DFT results

C6H18Si2Se (space group C2/c) was studied in PBE0, where its calculated direct gap E_g,dir equals 6.283 eV.
AlPd2Zr (space group P63/mmc, #194) was studied in PET-OMAD-S (machine-learned potential), where its mean atomic volume equals 16.7 Å³/atom.
Within rMS-RPBEl, FeAs3O7 (space group C2221) (remark: not the ground state) is found to have a magnetic moment per atom of 0.10 μB/atom.
Within EAM (force field), FeNi4Pt4 (space group I4/mmm, #139) (uniaxial [100] strain of -2.4%, laterally clamped) is found to have an elastic strain energy of 7.063 meV/atom and a uniaxial tensile stress (negative in compression) of -7.897 GPa.
Within DFT-LDA, RbAuF4 (rubidium tetrafluoroaurate) (space group P4/mmm, #123) (at p = 10 GPa) is found to have a calculated energy band gap of 0.00 eV.
Au2Cs3I (space group P4/mmm, #123) was studied in DFT (PBEsol), where its harmonic mean of the directional hole effective masses equals 0.309 m0, its polycrystalline shear modulus in the Voigt-Reuss-Hill approximation equals 8.26 GPa, its polycrystalline Young's modulus (Hill) equals 20.68 GPa, its C11 equals 24.55 GPa and its C12 equals 8.92 GPa.
Within hybrid DFT (HSE06), CaLaMg4Cu4 (space group P-1) is found to have a density of states within about 0.2 eV of the Fermi energy of 0.443 states/eV per atom.
Sr2YRuO6 (strontium yttrium ruthenate) (space group C2/m, #12) was studied in TM (remark: doubtful: it includes the strain energy of another functional's geometry), where its ΔE_f equals -2.57 eV/atom.
Se (space group Cmme) (at 1.5 GPa) was studied in rVV10, where its density of states within about 0.4 eV of the Fermi energy equals 0.215 states/eV per atom.
Within BEEF-vdW, AlAsCaNi2 (space group I-4m2, #119) is found to have a mean atomic volume of 17.0 Å³/atom.
Within rVV10, MoNbSe4 (space group Amm2, #38) is found to have a calculated energy band gap of 0.00 eV.
Within TPSSh, ordered Rb0.8K0.2I (space group Immm, #71) is found to have a calculated energy band gap of 5.01 eV.
alpha-quartz germanium dioxide (space group P3121, #152) (uniaxial [0001] strain of -1%) was studied in DD-r2SCANH, where its calculated direct gap E_g,dir equals 7.561 eV. When unstrained GeO2 (hexagonal, quartz type, P3121) is measured, the band gap is 6.6 eV.
Within DFT (r2SCAN), ordered Si4Sn0.5Ge2.5C (space group Fmm2, #42) is found to have an a-axis length of 7.461 Å, a b-axis lattice constant of 7.491 Å, a length of lattice vector c of 21.45 Å, a mass density of 4.047 g/cm³, a mean nearest-neighbor separation of 2.266 Å and a shortest Ge–neighbor distance in the first coordination shell of 2.341 Å.
Al2CuTi (space group P4/mmm, #123) was studied in TPSS, where its ΔE_f equals -0.34 eV/atom.
AgBi2Cu2La (space group P-3m1, #164) was studied in MACE-MPA-0 (machine-learned potential) (remark: without LO-TO splitting), where its ω_max(Γ) equals 137 cm^-1.
CdZn2O3 (space group P3m1) was studied in AM05 (remark: doubtful: the gap is so narrow that the bands may be crossed or inverted), where its calculated direct gap E_g,dir equals 0.052 eV.
Within hybrid DFT (HSE06), GaO6Y3 (space group Cmc21, #36) (at p = 2.5 GPa) is found to have a calculated energy band gap of 5.47 eV. Experiment gives GaO6Y3 (Cmc21) at ambient pressure a band gap of 5.49 eV (powder, UV-visible absorption).
BiIn4Se3 (space group I4/mmm, #139) (constrained to the In4BiTe3 lattice) was studied in DFT (r2SCAN), where its density of states within about 0.2 eV of the Fermi energy equals 0.426 states/eV per atom.
ordered Hg0.5Cd0.5Se0.5Te0.5 (space group P-4m2, #115) (ordered Pmm2 structure with 33% unlike-atom pairs) was studied in SOGGA, where its energy relative to the ordered P-4m2 structure equals -0.007 meV/atom.
Within Stillinger-Weber (force field), Cd2Hg2ZnSe5 (space group I-4m2) (remark: without LO-TO splitting) is found to have an ω_max(Γ) of 306 cm^-1.
Co3Rh2 (space group Fmmm, #69) (at p = 5 GPa) was studied in DFT (PBEsol), where its maximum distance from Co to its first-shell neighbors equals 3.028 Å and its volumetric strain equals -1.982 %.
CdMnPSr (space group P4/nmm, #129) was studied in PET-OMat-S (machine-learned potential), where its lowest optical phonon frequency at Γ (imaginary shown as negative) equals -41.05 cm^-1.
Within AM05, BaHO2V (space group P4/mmm, #123) is found to have a bulk modulus of 124 GPa.
Within WC, AsIn2Sn (space group P63/mmc, #194) is found to have a density of states within about 0.2 eV of the Fermi energy of 0.430 states/eV per atom.
ordered LaIn0.5Ga0.5 (space group P4/mmm, #123) was studied in DFT (r2SCAN), where its density of states within about 0.2 eV of the Fermi energy equals 0.502 states/eV per atom and its average band velocity magnitude at E_F equals 3.987 10⁵ m/s.
Within rVV10, C4H5BrClN3 (space group P-1) (+4.5% biaxial strain in the (001) plane, other dimensions held) (remark: doubtful) is found to have a harmonic mean of the directional hole effective masses of 2.676 m0.
CaAg2Ge2 (space group I4/mmm) (+1.5% biaxial strain in the (001) plane) was studied in DFT-LDA, where its density of states within about 0.2 eV of the Fermi energy equals 0.299 states/eV per atom.
Within DFT (r2SCAN), W2Ru3Ni (space group Cm) (+2.4% biaxial strain in the (100) plane) is found to have a calculated energy band gap of 0.00 eV.
Within SevenNet-0 (machine-learned potential), NbCoGa (space group P-62m) (remark: doubtful: it relaxed to a cell whose proportions differ from the given one's by over 8%) is found to have a ΔE_f of -0.34 eV/atom.
Within PET-MAD-S 1.6 (machine-learned potential), Ga2SSeTe (space group Cc, #9) is found to have a mean atomic volume of 27.4 Å³/atom.
Within MACE-MPA-0 (machine-learned potential), Bi2O4Pb (space group C2/m, #12) is found to have a polycrystalline shear modulus in the Voigt-Reuss-Hill approximation of 19.66 GPa, a polycrystalline Young's modulus (Hill) of 51.04 GPa, a Poisson's ratio (Voigt–Reuss–Hill average) of 0.298, a longitudinal wave velocity of the polycrystalline aggregate of 2.858 km s⁻¹, an aggregate shear-wave velocity V_S of 1.533 km s⁻¹ and a Debye temperature from elastic constants of 189.2 K.